DFT results

With DFT (r2SCAN), we obtain for YGaSnSi (space group P4/mmm) (cell parameters taken from YGaSiGe) a mean density of states in a window of roughly ±0.2 eV centred on E_F of 0.409 states/eV per atom.

Calculations on TaRuFe2 (space group P4/mmm) with revTPSS yield a mean density of states in a window of roughly ±0.2 eV centred on E_F of 0.908 states/eV per atom, a mean magnitude of the group velocity on the Fermi surface of 3.583 10⁵ m/s, a spin polarisation in the vicinity of the Fermi level of -30.40 % and a maximum site-projected spin moment of 1.413 Bohr magnetons.

With r²SCAN+D3(BJ), we obtain for HfW2O8 (hafnium tungstate) (space group P-3m1) an effective mass of electrons of 0.83 m₀.

With rVV10, we obtain for HgSnSeTe (space group P3m1) a formation enthalpy of -0.11 eV per atom.

Calculations on Cu2ZrS3 (space group Cc) with DFT (PBEsol) yield a formation enthalpy of -0.81 eV per atom.

With revTPSS, we obtain for Ca2SiTe4 (space group P21/m) (remark: doubtful: it includes the strain energy of another functional's geometry) a formation enthalpy of -0.94 eV per atom.

Calculations on CrBrI2 (space group Cmcm) with optPBE-vdW (remark: not the ground state) yield a cell volume per atom of 34.7 Å³ per atom.

Calculations on Mg2SnS4 (space group I-42m) with evGW0@r²SCAN yield a computed electronic band gap of 4.59 eV. As measured, Mg2SnS4 (orthorhombic, Pnma) has a band gap of 2.05 eV (approximate).

With r²SCAN50, we obtain for Bi3SbSe2Te4 (space group Pm) (-2% isotropic strain within the (010) plane) a computed minimum vertical band gap of 1.942 eV.

Calculations on MnCo4Fe4 (space group I4/mmm) with DFT (PBEsol) (remark: doubtful) yield a transverse wave speed c_T in a polycrystalline solid of 4.012 km s⁻¹ and an elastic-constant Debye temperature T_D of 606.9 K.

Calculations on Pt2NiCuAl6 (space group Amm2) with hybrid DFT (HSE06) yield a computed electronic band gap of 0.00 eV.

With DFT (r2SCAN), we obtain for MoCrIr6 (space group P4/mmm) (-4.5% strain applied along the [100] axis) a mean density of states in a window of roughly ±0.2 eV centred on E_F of 0.607 states/eV per atom, a spin polarisation in the vicinity of the Fermi level of 45.79 % and a maximum site-projected spin moment of 2.747 Bohr magnetons.

Calculations on Cd6S2SeTe3 (space group Cm) with Stillinger-Weber (force field) (remark: without LO-TO splitting) yield a highest phonon wavenumber at q = 0 (without LO–TO splitting) of 350 cm-1.

Calculations on Li4FeP2 (space group Immm) with MACE-MPA-0 (machine-learned potential) (remark: without LO-TO splitting) yield a highest phonon wavenumber at q = 0 (without LO–TO splitting) of 418 cm-1.

With hybrid DFT (HSE06), we obtain for Mg2MoInO6 (space group R3) (+2% biaxial strain parallel to (0001), zero out-of-plane strain) a computed electronic band gap of 0.00 eV.

Calculations on InAl11O17 (space group P63/mmc) (+2% biaxial strain in the (10-10) plane) with r²SCAN+rVV10 yield a computed minimum vertical band gap of 4.002 eV.

With DFT (PBEsol), we obtain for Ba2GaNbO6 (space group Fm-3m) (remark: without LO-TO splitting) a highest phonon wavenumber at q = 0 (without LO–TO splitting) of 767 cm-1.

Calculations on Ba3Bi2O7 (space group I4/mmm) (+3% biaxial strain in the (001) plane, other dimensions held) with DFT (PBEsol) yield a mean density of states in a window of roughly ±0.4 eV centred on E_F of 0.155 states/eV per atom, a ΔE vs. the undeformed cell of 20.43 meV per atom and an average of the two in-plane principal stresses (tension taken as positive) of 6.032 GPa.

With hybrid DFT (HSE06), we obtain for Rb4HfS4 (space group I-42m) a cell volume per atom of 46.1 Å³ per atom.

With SevenNet-0 (machine-learned potential), we obtain for BAl2Sb2As (space group P3m1) a cell volume per atom of 23.6 Å³ per atom.

Calculations on CrFe5Pd2 (space group I4/mmm) with DFT (r2SCAN) (remark: doubtful; without LO-TO splitting) yield a highest phonon wavenumber at q = 0 (without LO–TO splitting) of 298 cm-1.

With DFT (r2SCAN), we obtain for Mn2AgSnTe4 (space group I-42m) a formation enthalpy of -0.34 eV per atom.

Calculations on C10H22MgN4O16P4 (space group P-1) with PET-OMAD-S+D3(BJ) (machine-learned potential) yield a cell volume per atom of 8.8 Å³ per atom. Experimentally, it has a volume of 9.42 Å³/atom (294 K, diffraction).

Calculations on Mg2CdZnTe4 (space group Cm) (-1.5% uniaxial strain along [001]) with BLYP yield a computed electronic band gap of 1.37 eV.

With r²SCAN+rVV10, we obtain for C6H14Fe2N4O4Se2 (space group P-1) a formation enthalpy of -0.20 eV per atom.

Calculations on MgB2O4 (magnesium metaborate) (space group I4/m) with DFT-LDA yield an effective mass of electrons of 0.64 m₀.

With hybrid DFT (HSE06), we obtain for MoPt2Se4STe (space group Cm) a mean density of states in a window of roughly ±0.2 eV centred on E_F of 0.194 states/eV per atom.

Calculations on Li2HgSiSSe3 (space group P1) (P1 ordering, 50% unlike pairs) with hybrid DFT (HSE06) yield a ρ of 4.569 g/cm^3, a mean NN distance of 2.321 Å, an a of 6.931 Å, a b of 6.951 Å and a c of 8.114 Å.

With DFT (r2SCAN), we obtain for Ca2LaNbO6 (space group P21/c) a minimum first-shell coordination distance d_min of Nb of 1.980 Å and a first-shell Nb bond distance (max.) of 2.025 Å.

With DFT (PBEsol), we obtain for Y5Pb2O12 (space group C2/m) a mean density of states in a window of roughly ±0.4 eV centred on E_F of 0.757 states/eV per atom.

Calculations on hcp cobalt (space group P63/mmc) with DFT-LDA yield a mean density of states in a window of roughly ±0.2 eV centred on E_F of 0.866 states/eV per atom, a mean magnitude of the group velocity on the Fermi surface of 3.787 10⁵ m/s, a spin polarisation in the vicinity of the Fermi level of -65.42 % and a maximum site-projected spin moment of 1.637 Bohr magnetons. Experiment gives it an ordered moment of 1.71 μB (powder, for Co).

With rev-vdW-DF2, we obtain for Pt5S3Se6Te (space group P3m1) a formation enthalpy of -0.38 eV per atom.